DFT results

| compound | space group | case | method | remark | result | lab value |
|---|---|---|---|---|---|---|
| WSSe | - | sheet | DFT-PBE | - | calculated band gap 0.00 eV | - |
| PdNi3Si2 | P-3m1 | - | PET-OMat-S (machine-learned potential) | - | shear modulus (Hill average) 61.05 GPa; Young's modulus (Hill average) 165.2 GPa; elastic constant C11 310.8 GPa; elastic constant C12 199.8 GPa; elastic constant C13 122.9 GPa; elastic constant C33 229.0 GPa | - |
| NiTiZr2Si4 | Pm | -2% axial strain in the [010] direction | PW91 | - | density of states within about 0.2 eV of the Fermi level 0.524 states/eV per atom | - |
| SbAlP2 | Cm | - | MACE-MPA-0 (machine-learned potential) | without LO-TO splitting | highest zone-center phonon frequency 380 cm⁻¹ | - |
| NiCoMo2 | P4/mmm | - | DFT-PBE | doubtful | density of states within about 0.2 eV of the Fermi level 1.448 states/eV per atom; mean Fermi velocity 2.581 10⁵ m/s | - |
| Al5RuW2 | P4/mmm | - | MACE-MPA-0 (machine-learned potential) | - | volume 14.8 Å³ per atom | - |
| Ni2Sc2N3Cl3 | P-6m2 | - | PW91 | - | net magnetic moment 0.22 μB per atom | - |
| YIn2Sc2N5 | R3m | - | PET-OMat-S (machine-learned potential) | - | bulk modulus 169 GPa | - |
| 2H-TaS2 | - | - | PBE+D3(BJ) | - | volume 18.4 Å³ per atom | volume 19.18 Å³/atom (diffraction) |
| NaCl-type ZnS | - | - | DFT-PBEsol | doubtful | density of states within about 0.2 eV of the Fermi level 0.136 states/eV per atom | - |
| Sn2InAu | P-3m1 | - | DFT-PBEsol | - | lattice constant a 4.466 Å; lattice constant c 5.915 Å; density 8.926 g/cm³; mean distance to the nearest neighbour 2.862 Å | - |
| TiSnS4 | - | sheet, +2.4% biaxial strain in its plane | DFT-PBE | - | mean distance to the nearest neighbour 2.504 Å; height between the outermost atoms 2.826 Å; shortest distance from S to its first shell of neighbours 2.470 Å; longest distance from S to its first shell of neighbours 2.652 Å | - |
| GeScSb3Te7 | P3m1 | - | DFT (LDA) | - | calculated band gap 0.27 eV | - |
| Sb3InO4Se2 | Amm2 | - | MACE-MPA-0 (machine-learned potential) | without LO-TO splitting | highest zone-center phonon frequency 474 cm⁻¹ | - |
| TiCsCl3 | P63/mmc | - | DFT-PBE | - | volume 28.6 Å³ per atom | - |
| B2 PdMn | Pm-3m | -2% axial strain in the [001] direction | PET-OMat-S (machine-learned potential) | - | volume 15.2 Å³ per atom | unstrained PdMn (Pm-3m): volume 15.63 Å³/atom (diffraction) |